iron palladium in R-3m by DFT-PBEsol => magnetic moment 1.6 μB/atom [experiment: FePd (disordered fcc, Fm-3m): saturation moment per atom = 1.5 μB (298 K, atomically disordered)]
SnSi5C6 in Cm, (001) biaxial strain, ε = +2.4% by DFT-PBEsol => first-shell Si bond distance (max.) 1.994 angstrom, relative change in the (001) interplanar spacing -1.667 %
Mg4PI5 in P-62m by WC => formation energy from the elements -1.0 eV atom⁻¹
BST50 in Pm, uniaxially strained by -3% along [100] by revTPSS => calculated Eg^dir 2.505 eV [experiment: BaSrTi2O6 (alloy, Pm-3m): smallest direct gap = 3.96 eV (film, optical transmittance)]
SiGe in Pmna, (001) biaxial strain, ε = -2% by DFT-HSE06 => calculated Eg 0.8 eV [experiment: Si0.5Ge0.5 (alloy, amorphous): optical gap = 1.45 eV (film, hydrogenated a-Si,Ge:H, about 50 at.% Ge, glow discharge, Tauc plot)]
GeHf2O6 in C2, +3.6% biaxial strain in the (100) plane by SevenNet-l3i5 (machine-learned potential) => atomic volume 22 Å³ per atom
Ge3Sn in P-6m2 by DFT-r2SCAN => atomic volume 26 Å³ per atom
WAl intermetallic in R-3m, fixed TiAl cell by DFT-PBE => N(E) within ~0.2 eV of EF 0.594 states/eV per atom